DFT results

rigid-ion Morse (force field) predicts that SnSc₂BaO₆ (R32, No. 155) has a cell volume per atom of 13.2 Å3/atom.
Experiment gives SiO2 (P3221) a volume of 12.56 Å³/atom (diffraction). non-SCC DFTB (tight binding) predicts that quartz (SiO₂) (P3₂21, No. 154) has a cell volume per atom of 12.3 Å3/atom.
r2SCAN gives hexagonal Rb3Sb (P63/mmc) a cell volume per atom of 49.5 Å3/atom.
When BAs (F-43m) is measured, the volume is 13.63 Å³/atom (diffraction). PBEsol gives cubic BAs (F-43m) a cell volume per atom of 13.6 Å3/atom.
GFN1-xTB (tight binding) gives ordered Ga₀.₅Al₀.₅P (F4̄3m, No. 216) a cell volume per atom of 21.9 Å3/atom.
Measurements on InSb (F-43m) find a volume of 34.12 Å³/atom (diffraction). PBEsol predicts that wurtzite InSb has a cell volume per atom of 34.7 Å3/atom.
PBEsol gives TiW6 (Fmmm) (-1.2% biaxial strain in the (001) plane) a cell volume per atom of 15.5 Å3/atom.
PBEsol predicts that ordered Zr₀.₅Ti₀.₅TaSi₂ (Pmmm, No. 47) has a cell volume per atom of 15.6 Å3/atom.
PET-OMAD-S (machine-learned potential) gives ordered Al₀.₅Ga₀.₅P₀.₇₅As₀.₂₅ (Pm, No. 6) (-0.8% uniaxial strain along [100]) a cell volume per atom of 20.8 Å3/atom.
MACE-MPA-0 (machine-learned potential) gives Co₂CuTe₄ (Fd3̄m, No. 227) a cell volume per atom of 22.2 Å3/atom.
PBEsol gives LuScO₃ (R3̄c, No. 167) a cell volume per atom of 12.9 Å3/atom.
SevenNet-l3i5 (machine-learned potential) gives PtLu₂Li (Fm3̄m, No. 225) (-0.8% uniaxial strain along [001]) a cell volume per atom of 20.4 Å3/atom.
PET-OMat-S (machine-learned potential) predicts that CoAl₃ (Pm3̄m, No. 221) has a cell volume per atom of 13.6 Å3/atom.
PBE+D3(BJ) predicts that ordered Cd₀.₅Hg₀.₅Te (P4̄m2, No. 115) has a cell volume per atom of 35.4 Å3/atom.
In the lab, unstrained MgO (Fm-3m) shows a volume of 9.31 Å³/atom (296 K, diffraction). LDA predicts that MgO (Fm3̄m, No. 225) (+1.5% uniaxial strain along [111]) has a cell volume per atom of 9.1 Å3/atom.
r2SCAN predicts that RuZrBa₂O₆ (Fm3̄m, No. 225) has a cell volume per atom of 13.8 Å3/atom.
MACE-MPA-0+D3(BJ) (machine-learned potential) predicts that ordered In₀.₇₅Ga₀.₂₅Se₀.₅S₀.₅ (P3m1, No. 156) (-1.5% biaxial strain in the (0001) plane) has a cell volume per atom of 26.6 Å3/atom.
PET-MAD-S 1.6 (machine-learned potential) predicts that GaAl7N8 (Pmm2) (+1% uniaxial strain along [001]) has a cell volume per atom of 10.6 Å3/atom.
PET-OMat-S+D3(BJ) (machine-learned potential) gives ordered CdSe₀.₅Te₀.₅ (R3m, No. 160) (-2.4% biaxial strain in the (0001) plane) a cell volume per atom of 30.8 Å3/atom.
PET-OMAD-S+D3(BJ) (machine-learned potential) predicts that MgZnO2 (P3m1) (+1% biaxial strain in the (10-10) plane) has a cell volume per atom of 11.7 Å3/atom.
rVV10 gives Pb3SeO6 (Cmcm) (at 6 GPa) a cell volume per atom of 17.0 Å3/atom.
Experiment gives W (Im-3m) a volume of 15.85 Å³/atom (diffraction). PBE predicts that body-centered cubic W has a cell volume per atom of 16.1 Å3/atom.
PET-MAD-S 1.6 (machine-learned potential) gives ZnHgSeTe (P3m1) a cell volume per atom of 29.0 Å3/atom.
MACE-MPA-0 (machine-learned potential) predicts that ordered Hf₀.₅Ti₀.₅Si (Pmc2₁, No. 26) (-2% uniaxial strain along [010]) has a cell volume per atom of 15.8 Å3/atom.